GGA-PBEsol gives AgSn2P3 (Cc) an atomic volume of 24.3 Å³/atom.
GGA-PBEsol gives Sr2PCl (R-3m) an atomic volume of 29.0 Å³/atom.
AM05 gives VCr2SiC4 (P3m1) an atomic volume of 10.2 Å³/atom.
GGA-PBEsol gives ReNi8 (I4/mmm) an atomic volume of 10.8 Å³/atom.
r²SCAN gives RhIn2 (P4/mmm) an atomic volume of 21.2 Å³/atom.
r²SCAN predicts that LuBiO4 (P2/c) has an atomic volume of 12.7 Å³/atom.
GGA-PBEsol gives copper(II) oxide (P42/mmc) (-1.6% uniaxial strain along [100]) an atomic volume of 10.6 Å³/atom. In experiments on unstrained CuO (C2/c), the volume is 9.85 Å³/atom (diffraction).
LDA predicts that AlBN2 (P3m1) has an atomic volume of 8.0 Å³/atom.
PET-OMat-S (machine-learned potential) gives AgCuHgSiSe4 (I-4) an atomic volume of 24.9 Å³/atom.
GGA-PBEsol predicts that Fr3YF6 (I4/m) has an atomic volume of 24.3 Å³/atom.
PET-MAD-S 1.6 (machine-learned potential) predicts that Rb2InScS4 (P-3m1) has an atomic volume of 24.9 Å³/atom.
rVV10 predicts that Pt5Se6Te4 (P3m1) (at 0.5 GPa) has an atomic volume of 23.2 Å³/atom.
GGA-PBEsol gives SbBP2 (P3m1) an atomic volume of 17.9 Å³/atom.
SevenNet-0 (machine-learned potential) gives SrAgBi (P63mc) an atomic volume of 29.7 Å³/atom. In the lab, SrAgBi (P63/mmc) shows a volume of 29.10 Å³/atom (diffraction).
GGA-PBEsol predicts that CuInSiO4 (Imma) has an atomic volume of 11.0 Å³/atom.
GGA-PBEsol predicts that Ca3AlN3 (P4/mmm) (+2% uniaxial strain along [001]) has an atomic volume of 15.9 Å³/atom.
PET-OMat-S (machine-learned potential) gives LaHfC (Pmmn) an atomic volume of 21.5 Å³/atom.
PBEsol+D3 gives Ga2SiTe (I-42d) (-1% uniaxial strain along [001]) an atomic volume of 25.2 Å³/atom.
HISS predicts that Ti2Rh (I4/mmm) (-3.6% biaxial strain in the (001) plane) has an atomic volume of 14.4 Å³/atom.
GFN1-xTB (tight binding) gives PbGe3Si8 (P3m1) an atomic volume of 24.0 Å³/atom.
HSE06+D3(BJ) predicts that NbTe3Se8 (C2/m) has an atomic volume of 24.7 Å³/atom.
r²SCAN predicts that MgGeSe2 (P-3m1) has an atomic volume of 21.9 Å³/atom.
PET-OMAD-S (machine-learned potential) predicts that TiTaSi (P4/nmm) has an atomic volume of 16.3 Å³/atom.
AM05 predicts that Pd (Fm-3m) (+1.6% biaxial strain in the (110) plane) has an atomic volume of 14.7 Å³/atom. As measured, unstrained Pd (Fm-3m) has a volume of 14.75 Å³/atom (diffraction).
vdW-DF-cx gives KZnAs (P63/mmc) an atomic volume of 25.7 Å³/atom. Experimentally, KZnAs (P63/mmc) has a volume of 26.43 Å³/atom (diffraction).
r²SCAN gives AlGaS2Se (Cm) an atomic volume of 22.9 Å³/atom.
r²SCAN gives Pd8SiGe3 (I4mm) an atomic volume of 15.3 Å³/atom.
revTPSS gives Hg4SSe2Te (P4/mmm) an atomic volume of 24.2 Å³/atom.
AM05 gives hafnium(IV) nitride (R-3m) an atomic volume of 11.8 Å³/atom. As measured, Hf3N4 (I-43d) has a volume of 10.75 Å³/atom (diffraction).
HSE gives HfZrNiS4 (Cm) an atomic volume of 19.2 Å³/atom.
GGA-PBEsol predicts that CaScZn4 (Pmmm) (-1% biaxial strain in the (001) plane) has an atomic volume of 18.0 Å³/atom.
LDA gives LaRuCuB2 (I-4m2) an atomic volume of 13.9 Å³/atom.